Crystal	Symmetry	Method	Atomic volume [A^3/atom]	experiment
triclinic chromium(II) hydrazinium sulfate (Cr(N2H5)2(SO4)2)	P-1	r2SCAN+rVV10	8.5	volume 8.71 Å³/atom (100 K, diffraction)
orthorhombic MgCu5Ga7 intermetallic	Imm2	r2SCAN	14.5	-
monoclinic potassium promethium samarium telluride (K3Pm2SmTe6)	C2/m	r2SCAN+rVV10	36.3	-
C13H13NOS	P21	r2SCAN+rVV10	9.8	-
orthorhombic gallium chromium nitride (GaCr3N2)	Cmcm	r2SCAN	10.8	-
orthorhombic scandium cobalt silicide (ScCoSi2)	Cmcm	r2SCAN	13.7	-
rhombohedral Na3Ba(NO3)4	R32	r2SCAN	13.6	-
Sr2IrZn	R3m	r2SCAN+rVV10	31.9	-